{"formula": "K2PtI6", "sg": "Fm-3m", "xc": "HSE06", "calculated energy gap [eV]": 1.17, "experiment": "K2PtI6 (P4/mnc): optical gap = 1.36 eV (powder)"}